DFT results

r2SCAN run on Ba₂CuSi₂O₇ (P4̄2₁m), at p = 2 GPa finished: net magnetic moment = 0.08 μB per atom
PBEsol run on ZrMn2Cd3 (P4/mmm) finished: net magnetic moment = 0.00 μB per atom
PBEsol+SOC run on ScNbMnFe (P4₂/mmc), +4.5% biaxial strain in (001), no Poisson relaxation finished: net magnetic moment = 0.17 μB per atom
r2SCAN run on FePd₄Pt₄ (C2/m) finished: net magnetic moment = 0.65 μB per atom
WC run on L10 PtFe (P4/mmm) (remark: not the ground state) finished: net magnetic moment = 0.00 μB per atom [expt.: net moment = 1.7 μB/atom]
PBEsol run on FeIn12 (Im-3) finished: net magnetic moment = 0.17 μB per atom
LDA run on Ru6CoCu (Pm-3) (remark: doubtful) finished: net magnetic moment = 0.18 μB per atom
r2SCAN run on La₂CoPt₃Ge₄ (P4̄m2), magnetic moments reversed on every other (100) plane finished: net magnetic moment = 0.00 μB per atom
PBEsol run on Ce₂PdIn₈ (P4/mmm), at p = 4 GPa finished: net magnetic moment = 0.09 μB per atom
HSE06 run on CrIn₁₂ (Im3̄) (remark: not the ground state) finished: net magnetic moment = 0.33 μB per atom
r2SCAN run on Lu₃Co₂Zn (P4/mmm) finished: net magnetic moment = 0.15 μB per atom
LDA run on Ag₂Cr₃TaS₈ (R3̄m), magnetic moments in a 120° arrangement finished: net magnetic moment = 0.00 μB per atom
HISS run on NbMnGa (P6₃/mmc) finished: net magnetic moment = 0.90 μB per atom
vdW-DF-C09 run on RbIrSbO₆ (P312), +1.8% [112̄0]/[0001] shear strain finished: net magnetic moment = 0.16 μB per atom
HSEsol run on Zr₂CrMnCo₂ (Cmcm) finished: net magnetic moment = 1.05 μB per atom
PBEsol+U run on ErZrCo₂ (Fm3̄m) (remark: doubtful: the run may have ended in a false, metastable or unconverged electronic or spin state) finished: net magnetic moment = 0.99 μB per atom
HSE06 run on MoO₂ (Pa3̄), +1.2% [001]/[110] shear strain finished: net magnetic moment = 0.67 μB per atom
PBEsol run on Hf₃Cr₂C₄N (R3m) (remark: doubtful) finished: net magnetic moment = 0.06 μB per atom
HSE06 run on GdSH (P6̄m2) finished: net magnetic moment = 2.33 μB per atom
WC run on VFeCoRh (Pmmm) finished: net magnetic moment = 0.30 μB per atom
vdW-DF-C09 run on TiNi₂ (Fd3̄m), at the lattice parameters of TiMo₂ finished: net magnetic moment = 0.19 μB per atom
r2SCAN+rVV10 run on Sr₂CoZnO₂Se₂ (P3m1) finished: net magnetic moment = 0.38 μB per atom
PBEsol run on VWFe4 (F-43m) finished: net magnetic moment = 0.44 μB per atom
HSE06 run on Fe₄PtPd₃ (P4/mmm), at the lattice parameters of Fe₄CoPd₃ finished: net magnetic moment = 1.83 μB per atom
OFR2 run on CrZr2NbN4 (I-4m2), spins alternating (001) planes finished: net magnetic moment = 0.00 μB per atom
PBEsol run on Mg₂NiGaO₆ (R3), at the lattice parameters of Mg₂PtGaO₆ finished: net magnetic moment = 0.10 μB per atom
LDA run on Ta2Co7 (C2/m) finished: net magnetic moment = 0.64 μB per atom
r2SCAN run on Cr₃Au₅ (Cmmm), -3% (001) biaxial strain (remark: not the ground state) finished: net magnetic moment = 1.57 μB per atom
SCAN run on VMo2TaSe8 (P3m1), +1.5% uniaxial strain along [11-20] finished: net magnetic moment = 0.14 μB per atom
PBEsol+U run on GdPd₂Si₂ (I4/mmm), uniaxially strained by -4.5% along [001], zero transverse strain finished: net magnetic moment = 1.43 μB per atom
vdW-DF-cx run on CdCrSi4O10 (P4/ncc) finished: net magnetic moment = 0.25 μB per atom
PBEsol run on Mn₂CoInN (P4/mmm) finished: net magnetic moment = 0.67 μB per atom